{"formula": "Ga2AlAsP2", "sg": "C2221", "xc": "DFT (r2SCAN)", "calculated direct band gap [eV]": 1.782}
{"formula": "Rb2K2ZnP2", "sg": "R-3m", "xc": "hybrid DFT (HSE06)", "calculated direct band gap [eV]": 1.731}
{"formula": "scrutinyite-type tin dioxide", "case": "under biaxial strain of -1.5% in the (100) plane", "xc": "hybrid DFT (HSE06)", "calculated direct band gap [eV]": 3.189, "median ħω of optical transitions [eV]": 11.05, "experimental value": "SnO2 (Pbcn): band gap 3.74 eV (film, optical transmission)"}
{"formula": "ZrTiO4", "sg": "I41md", "xc": "hybrid DFT (HSE06)", "calculated direct band gap [eV]": 4.121, "experimental value": "ZrTiO4 (alloy, Pbcn): band gap 3.65 eV (diffuse reflectance at room temperature)"}
{"formula": "CsGaCdCl6", "sg": "P312", "xc": "r2SCAN0", "calculated direct band gap [eV]": 6.132}
{"formula": "Y3La3Ta2O14", "sg": "C2", "xc": "hybrid DFT (HSE06)", "calculated direct band gap [eV]": 5.377}
{"formula": "ScPb2TaO6", "sg": "P4/mmm", "xc": "TPSS", "calculated direct band gap [eV]": 2.078}
{"formula": "SrCa2PbTe4", "sg": "P2/m", "xc": "hybrid DFT (HSE06)", "calculated direct band gap [eV]": 2.744}